rev-vdW-DF2 run on orthorhombic Bi3CsSe5 (Pnma, orthorhombic) finished: E_form = -0.6 eV atom⁻¹
r²SCAN0 run on rhombohedral ReCl3 (R-3m, rhombohedral) finished: E_form = -0.9 eV atom⁻¹; vs measured: formation enthalpy -264 kJ/mol (298 K)
PET-OMat (a learned potential that was trained on PBE), at its own relaxed structure and not DFT's run on CoS2 (Pa-3) finished: E_form = -0.3 eV atom⁻¹; vs measured: formation enthalpy -153.2 kJ/mol (298 K)
r²SCAN+D4 run on orthorhombic GaLiSe2 finished: E_form = -1.0 eV atom⁻¹
LAK run on kagome Sn2Fe3 finished: E_form = 0.2 eV atom⁻¹
r²SCAN+rVV10 run on tetragonal Ga3Nb5 (I4/mcm, tetragonal) finished: E_form = -0.4 eV atom⁻¹; vs measured: formation enthalpy -212 kJ/mol (powder, high-temperature direct synthesis calorimetry)
revPBE+D3 run on α-KNO3 (Pnma, orthorhombic) finished: E_form = -1.0 eV atom⁻¹; vs measured: formation enthalpy -494.5 kJ/mol (niter, 298 K)
revPBE+D3 run on CsCl-type RhY finished: E_form = -0.8 eV atom⁻¹; vs measured: formation enthalpy -152 kJ/mol
PET-OMat (a learned potential that was trained on PBE), at its own relaxed structure and not DFT's run on ZB GaAs finished: E_form = -0.3 eV atom⁻¹; vs measured: formation enthalpy -17 kcal/mol (298 K)
BEEF-vdW run on orthorhombic CaBr2 finished: E_form = -2.1 eV atom⁻¹; vs measured: formation enthalpy -683 kJ/mol, or -2.36 eV/atom (298.15 K, solution calorimetry)
HSE06+D3 run on 1T-TiS2 finished: E_form = -1.5 eV atom⁻¹; vs measured: formation enthalpy -426.9 kJ/mol, or -1.475 eV/atom (powder, combustion calorimetry)
rev-vdW-DF2 run on chalcopyrite ZnSiP2 (I-42d) finished: E_form = -0.3 eV atom⁻¹; vs measured: formation enthalpy -123.9 kJ/mol